DFT results

crystal; space group; system; method; volume per atom [Å^3/atom]; expt.
Rh3 Si2; C2/m; -; MACE-MPA-0 (machine-learned potential); 14.1; -
Ca3 S4 Sb2 Te2; R-3m; -0.75% (0001) biaxial strain; HSE06+D3(BJ); 24.6; -
BaSnN2; P4/nmm; -; MS-B86bl; 18.2; -
C1 Ge1 O6 Sn1; P312; -; MACE-MPA-0+D3(BJ) (machine-learned potential); 9.3; -
tungsten monocarbide; Cmcm; -; PET-MAD-S 1.6 (machine-learned potential); 11.3; WC (P-6m2): volume = 10.38 Å³/atom (300 K, diffraction)
Cu1 Mg1 Ni1; Imma; -; DFT-PBEsol; 13.3; -
Cl3 H1 Rb4; Pm-3m; -; DFT-r2SCAN; 35.0; -
tin(IV) oxide; P1; -; DFT-r2SCAN; 27.5; SnO2 (P42/mnm): volume = 11.92 Å³/atom (diffraction)